First-principles data

Within rev-vdW-DF2, monoclinic GaTe (C2/m) is found to have a theoretical band gap of 0.7 eV. When it is measured, the band gap is 1.66 eV (298 K). Within HSE06, PrLuSe<sub>3</sub> (Cmcm) (lattice parameters and atomic positions from r2SCAN+rVV10) (remark: 4f levels left out) is found to have a theoretical band gap of 1.1 eV. Experiment gives it a band gap of 1.56 eV (powder, diffuse reflectance). rock-salt RbF (Fm-3m) was studied in r2SCAN, where its theoretical band gap equals 6.4 eV. In the lab, it shows a band gap of 10.3 eV. EuF2 (Fm-3m) was studied in r2SCAN, where its theoretical band gap equals 0.1 eV.